Computed values

| Formula | Space group | System | measured | Method | Remark | Result |
|---|---|---|---|---|---|---|
| NaCa4AsO3 | P-6m2, #187 | - | - | revTPSS | doubtful: it includes the strain energy of another functional's geometry | formation energy from the elements -1.87 eV per atom |
| wurtzite lithium chloride | - | -0.8% biaxial strain parallel to (0001) | unstrained LiCl (rock salt, Fm-3m): band gap 9.4 eV (mostly low-temperature values) | HSE06@PBE | - | calculated E_gap 7.37 eV |
| tetragonal LaOF | P4/nmm | -3.6% uniaxial strain along [110] | unstrained LaOF (P4/nmm): volume 16.32 Å³/atom (diffraction) | PBEsol | - | cell volume per atom 15.4 Å³/atom |
| Sn2S3Te | P3m1, #156 | keeping the Mo2S3Te lattice | - | PBE+D3(BJ) | - | average nearest-neighbor distance 2.581 Å; mean Sn-site bond distance (CN = 6) 2.705 Å |
| SrMn2ZrO6 | P4/mmm, #123 | at a pressure of 12 GPa | - | MACE-MPA-0 (machine-learned potential) | - | cell volume per atom 10.9 Å³/atom |
| MoSSe | P-6m2, #187 | +1.6% equibiaxial strain in (0001), other strain components zero | - | PET-MAD-S 1.6+D3(BJ) (machine-learned potential) | - | strain energy per atom 6.666 meV atom⁻¹; direction-averaged in-plane stress σip (positive for tension) 3.331 GPa |
| ReRu3 | P6_3/mmc, #194 | +2.25% equibiaxial strain in (10-10), other strain components zero | - | PET-OMAD-S (machine-learned potential) | - | strain energy per atom 31.21 meV atom⁻¹; direction-averaged in-plane stress σip (positive for tension) 15.40 GPa |
| rock-salt strontia | - | - | smallest direct gap 5.79 eV (NaCl structure, 2 K, at X) | GW (G0W0 from PBE) | - | calculated minimum direct energy gap 5.242 eV |